crystal; symmetry; system; method; remark; result; experiment
NaLiSb2F12; R-3m; -; RPBE; -; mean atomic volume 19 Å³ per atom; -
GeHf2O6; C222; -2% biaxial strain in the (100) plane; PBE; -; "lattice parameter a 6.241 Å; unit-cell edge length b 9.987 Å; c-axis lattice parameter 6.439 Å; ρ 4.350 g/cm3; lattice strain perpendicular to the (100) planes 2.742 %"; -
Rb₅Cl₃Br₂; Immm; -; PBEsol; -; conduction-band effective mass 0.40 m₀; -
HfTaPtZn; P4mm; -; PBE; -; mean atomic volume 17 Å³ per atom; -
yttrium tantalate; C2/m; -; r2SCAN; doubtful: it includes the strain energy of another functional's geometry; formation energy per atom -3.5 eV per atom; YTaO4 (M' monoclinic, P2/c): formation enthalpy -2067 kJ/mol (powder, 298 K, oxide melt solution calorimetry with literature oxide enthalpies)
IrCS₄; P2₁/c; ε_[100] = -1.5%, uniaxial; PBEsol; -; "D(E) averaged from about 0.4 eV below to about 0.4 eV above E_F 0.134 states/eV per atom; strain energy per atom 1.758 meV atom⁻¹; uniaxial tensile stress (negative in compression) -2.038 GPa"; -
tetragonal titanium hydride; -; biaxially strained by -0.8% in the (001) plane; PBEsol; without LO-TO splitting; ω_max(Γ) 1366 1/cm; -
rubidium calcium chloride; Pm3̄m; -; HSE06; -; computed minimum direct band gap 6.840 eV; -
SnZnO₂; P4mm; -; r2SCAN+D3(BJ); doubtful: it includes the strain energy of another functional's geometry; formation energy per atom -1.2 eV per atom; -
RbK₅Cl₆; C2/m; biaxially strained by +0.75% in the (100) plane; PBEsol; -; mean atomic volume 31 Å³ per atom; -
TaMoSe₄; -; two-dimensional crystal, -2% in-plane uniaxial strain perpendicular to the shortest lattice vector; r2SCAN; -; computed bandgap energy 0.0 eV; -
HfNbN₂; P3m1; in the unit cell of TiNbN₂; PBE; -; "mean nearest-neighbour distance 1.982 Å; mean distance between the hafnium site and the 4 closest atoms 2.025 Å"; -
zirconia; P4₂/nmc; uniaxial strain ∥ [001]: +3%, transverse dimensions constant; PBEsol; without LO-TO splitting; ω_max(Γ) 634 1/cm; unstrained ZrO2 (tetragonal, P42/nmc): highest zone-centre phonon 648 cm⁻¹ (powder, Raman spectroscopy)
rock-salt strontium selenide; -; at 2 gigapascals; r2SCAN; -; computed minimum direct band gap 3.160 eV; SrSe (Fm-3m) at ambient pressure: smallest direct gap 4.47 eV (single crystal, optical spectra)
PdNi₃Si₂; P3̄m1; at 6 gigapascals; r2SCAN; -; D(E) averaged from about 0.2 eV below to about 0.2 eV above E_F 0.508 states/eV per atom; -
W₂ZrS₆; P3m1; (0001) in-plane biaxial strain of -1.5%, no out-of-plane cell relaxation; LDA; doubtful; D(E) averaged from about 0.2 eV below to about 0.2 eV above E_F 0.132 states/eV per atom; -
yttrium orthoaluminate; Pnma; ε_[001] = +1%, uniaxial; PET-OMat-S (machine-learned potential); -; mean atomic volume 10 Å³ per atom; unstrained YAlO3 (P63/mmc): volume 12.34 Å³/atom (diffraction)
GeSn₂O₃; P2₁/m; -; PBEsol; -; formation energy per atom -1.3 eV per atom; -
BiIn₃O₆; R3; ε_[112̄0] = +3%, uniaxial; PBE; -; "c-axis lattice parameter 14.85 Å; ρ 7.567 g/cm3; mean nearest-neighbour distance 2.190 Å; min. In–1NN distance 2.142 Å; longest In bond length in the first coordination shell 2.358 Å; average transverse strain -1.050 %"; -
InSbSe3; -; sheet; PBE; doubtful; IP 5.8 eV; -
CoAuFeGe₂; Pmma; -; PBE; -; mean atomic volume 15 Å³ per atom; -
2H-aluminum nitride; -; biaxially strained by +2% in the (0001) plane; GW (G₀W₀@LDA); -; computed bandgap energy 5.5 eV; unstrained AlN (wurtzite, P63mc): band gap 6.2 eV (298 K)
Pd₂In₂Bi; P3m1; -; PBE; -; "ρ 9.640 g/cm3; mean nearest-neighbour distance 2.813 Å; lattice parameter a 4.661 Å; c-axis lattice parameter 11.93 Å; average Pd-site bond length (first coordination sphere) 2.930 Å"; -
Ba2TiNbSe6; P-3m1; -; PBEsol; -; density of states at the Fermi energy 0.139 states/eV per atom; -
VAs; P63/mmc; -; r2SCAN; doubtful; average v_F 2.078 10⁵ m/s; -
MoReS₄; -; two-dimensional crystal, biaxial in-plane strain ε = -0.8%; PBE; -; "mean nearest-neighbour distance 2.394 Å; thickness t measured between outermost atomic centres 3.304 Å; min. S–1NN distance 2.378 Å; longest S bond length in the first coordination shell 2.460 Å"; -
CsNbO3; Pm-3m; -; LDA; -; mean atomic volume 13 Å³ per atom; CsNbO3 (P21/c): volume 18.67 Å³/atom (diffraction)
ScGa4AlN6; P3m1; -; PBE; -; mean atomic volume 12 Å³ per atom; -
CaIn2; Fd-3m; -; LDA; -; D(E) averaged from about 0.2 eV below to about 0.2 eV above E_F 0.501 states/eV per atom; -
hafnium silicate; P6̄m2; biaxially strained by -3% in the (0001) plane; r2SCAN+rVV10; -; conduction-band effective mass 0.69 m₀; -
GaB₂As₃; P3m1; -; PBEsol+D3(BJ); -; mean atomic volume 16 Å³ per atom; -
In₂Ga₃As₅; R3m; in the unit cell of In₂Ga₃P₅; r2SCAN0; -; computed bandgap energy 2.1 eV; Ga0.6In0.4As (alloy, F-43m): band gap 0.9 eV (polycrystal, direct, n-type, extrapolated to 0 K, optical absorption)